According to DFT-PBE, NbAl5 (space group P6322) has a cell volume per atom of 16.4 Å3/atom.

At the EAM (force field) level, Au shows a cell volume per atom of 17.0 Å3/atom. In experiments on it, the volume is 16.96 Å³/atom (diffraction).